Crystal, Space group, System, Method, Remark, Result, experiment
TiSi2O6, C222, P2 order with 67% unlike pairs, rigid-ion Morse (force field), -, energy relative to the C222 order with 67% unlike pairs 0.000 meV/atom, -
intermetallic NbMo, "Pm-3m, No. 221", keeping the TaNb lattice, rSCAN, -, calculated band gap 0.00 eV, -
ordered AlP0.5Sb0.5, "P3m1, No. 156", under uniaxial strain of -2% in the [11-20] direction, PBEsol, -, "energy relative to the unstrained cell 3.068 meV/atom; uniaxial stress, positive in tension -1.995 GPa", -
HfSi7C8, P3m1, -, SevenNet-l3i5 (machine-learned potential), -, lowest optical phonon at the zone centre (negative if imaginary) 44.15 cm⁻¹, -
ordered Sn0.25Ge0.75, "P-3m1, No. 164", (0001) in-plane biaxial strain of -1.6%, PBEsol, without LO-TO splitting, top optical phonon 275 cm-1, -
Ge3N4, P31c, -, PBEsol, -, density 5.211 g/cm³; mean distance to the nearest neighbour 1.836 Å; lattice constant a 8.230 Å; lattice constant c 5.951 Å; mean distance from the Ge site to its 4 nearest neighbours 1.843 Å, "density 5.25 g/cm³ (α), a = 8.202, c = 5.941 Å (α)"
Hf2GeSiO8, "Imm2, No. 44", -, revTPSS, -, volume 10.7 Å³/atom, -
ordered Zn0.75Hg0.25Se, "Pm, No. 6", "-1.5% (010) biaxial strain, out-of-plane dimension fixed", Stillinger-Weber (force field), -, "energy relative to the unstrained cell 5.031 meV/atom; mean in-plane stress, positive in tension -2.308 GPa", -
KLuS2, R-3m, -, LDA, -, hole mass (harmonic mean over directions) 0.449 m_e, -
L12 Pt3Ga, "Pm-3m, No. 221", -, PBEsol, -, energy of formation -0.47 eV/atom, "formation enthalpy -165 kJ/mol, or -0.428 eV/atom (powder, direct synthesis calorimetry at 1373 K)"
HfPbSi2O8, "Pmmm, No. 47", -, PBE0@PBE, -, calculated smallest direct gap 2.737 eV, -
GaAl2PAs2, "P3m1, No. 156", "+2% (0001) biaxial strain, out-of-plane dimension fixed", PBE0@PBE, -, calculated band gap 2.59 eV, -
WReSe3Te, "Imm2, No. 44", -, PBE+D3(BJ), -, volume 21.1 Å³/atom, -
TiNbN2, P4/mmm, -, PBEsol, -, energy of formation -1.55 eV/atom, -
ordered Ge0.2Si0.8, "R-3m, No. 166", under uniaxial strain of -1.5% in the [1-100] direction, Tersoff (force field), -, volume 20.4 Å³/atom, -
intermetallic TiPd4AuZn2, "R-3m, No. 166", -, PET-MAD-S 1.6 (machine-learned potential), -, elastic constant C11 205.5 GPa; elastic constant C12 128.5 GPa; elastic constant C13 95.63 GPa; elastic constant C33 202.2 GPa; elastic constant C44 19.85 GPa, -